Formula, Symmetry, Case, Method, Remark, Result, experiment
CY2, Fd-3m, -, r2SCAN+rVV10, -, width of the energy window where the principal components of Re ε differ in sign 0.00 eV; C* 18; perceptual lightness L* 70; a* (redness/greenness) -10; b* 15; lowest of the three principal plasma energies 2.15 eV, -
ZnIn2Te4, I-4, -, r2SCAN+rVV10 with independent particles and HSE06's gap, -, high-frequency dielectric constant ε_∞ in the independent-particle approximation 8.62; polarization-dependent absorption edge shift 0.08 eV; photovoltaic efficiency limit for an absorber thickness of 100 nm 17.1 %; optical absorption coefficient α at 589 nm 3.48 per μm, -
CaSn3Te4, Pm-3m, -, r²SCAN, -, theoretical electronic band gap 0.2 eV, -
AuGeSc, F-43m, -, r²SCAN, -, formation enthalpy -0.8 eV/atom, -
BaGe3O9Sn, P-6c2, -, r2SCAN+rVV10, -, magnetic moment per atom 0.0 μB/atom, -
KSb3O4Br2, Amm2, -, r²SCAN, -, crystallographic density D_x 5.32 g/cc; energy relative to competing phases 51 meV/atom; cohesive energy 3.63 eV/atom, -
BaHNSr, P3m1, -, r2SCAN+rVV10, -, formation enthalpy -0.8 eV/atom, -
Cl2F4O, C2, -, vdW-DF3-opt2, -, magnetic moment per atom 0.0 μB/atom, -
NaScTe2, R-3m, "temperature: 600, bands: hse06, carriers: electrons, doping: 19", r2SCAN's bands fitted to HSE06's (with spin-orbit coupling), -, "band-gap energy of the bands employed, from HSE06 with spin-orbit coupling (SOC) 1.08 eV", -
zinc-blende LiF, F-43m, -, r2SCAN+rVV10, without LO-TO splitting, ω_max(Γ) 463 cm-1, LiF (Fm-3m): highest zone-centre phonon 305.2 cm⁻¹
P14Sr3, P21/c, -, r2SCAN+rVV10, -, theoretical Kane energy at the minimum direct band gap 0.34 eV, -
Ba2Pt, R-3m, -, GGA-PBEsol, -, λ_ep⟨(ħω)²⟩ 9 meV²; electron-phonon-coupling-weighted log-average phonon energy 6.4 meV, -
HfS4Sb2Se, C2/m, NSP calculation, r2SCAN+rVV10, -, theoretical electronic band gap 1.6 eV, -
BiLiTl2, Fm-3m, -, r²SCAN, -, width of the energy window where the principal components of Re ε differ in sign 0.00 eV; C* 6; perceptual lightness L* 83; a* (redness/greenness) -2; b* -5; lowest of the three principal plasma energies 2.02 eV, -
BaCu2Se4Sn, Ama2, -, r2SCAN+rVV10, -, theoretical electronic band gap 0.8 eV, "optical gap 1.72 eV (roughly, at an unstated temperature)"
F4La2S2Sr, I4/mmm, -, r²SCAN, -, formation enthalpy -3.7 eV/atom, -
LiMoN2, R3m, -, r²SCAN, -, V/N 10 Å³/atom, -
BiCs3, Fm-3m, temperature: 300, "self-consistent phonons (a learned potential corrected by r2SCAN+rVV10, on DFT's structure as the potential relaxed it when warm)", -, "SCPH lowest static phonon frequency of the superlattice at 300 K with an interatomic potential corrected to the r2SCAN level 2 cm-1; static-limit frequency of the lowest-lying mode that doubles the unit cell, from SCPH at 300 K with a machine-learned potential corrected to the r2SCAN level 2 cm-1; static-limit frequency of the softest q = 0 optical phonon at 300 K from SCPH with a machine-learned force field corrected to r²SCAN 40 cm-1; static frequency of the lowest zone-center optical phonon, if polar, at 300 K (SCPH, r2SCAN-corrected potential) 40 cm-1; anharmonicity metric σ_A (SCPH, T = 300 K, relaxed with an MLFF corrected to the r2SCAN+rVV10 level) 0.61; volume at 300 K from SCPH with an r2SCAN-corrected machine-learned potential 50.85 Å³/atom", -
MgHgPb, P4/nmm, no spin, r²SCAN, -, theoretical electronic band gap 0.0 eV, -
O3PbSe, P21/m, -, rev-vdW-DF2, -, magnetic moment per atom 0.0 μB/atom, -
Ba2MgSi, P4/nmm, -, PBEsol with the coupling to phonons, -, Sommerfeld coefficient 6.25 mJ/(mol K²), -
RbBr2, C2/m, -, DD-r2SCANH with spin-orbit coupling, -, DD-r2SCANH minimum direct gap minus fundamental gap 0.08 eV, -
Ag4AlHo2In, P4/mmm, -, r²SCAN, -, V/N 20 Å³/atom, -
SiTeTi, P4/nmm, -, r²SCAN, -, room-temperature resistivity 17 μΩ cm, -